Calculated properties

At the HISS level, LuCo2Ge2 [I4/mmm] shows a cell volume per atom of 15 Å³/atom.

At the r2SCAN+D3(BJ) level, TaSe2 [No. 166] (+2% (0001) biaxial strain) shows a cell volume per atom of 23 Å³/atom. Experimentally, unstrained TaSe2 (P63/mmc) has a volume of 21.75 Å³/atom (diffraction).

According to PET-OMAD-S (machine-learned potential), SrCa2AuN [No. 123] has a cell volume per atom of 23 Å³/atom.

According to DFT-LDA, CrMn2Ni [No. 225] (+3.6% (001) biaxial strain) (remark: doubtful) has a cell volume per atom of 11 Å³/atom.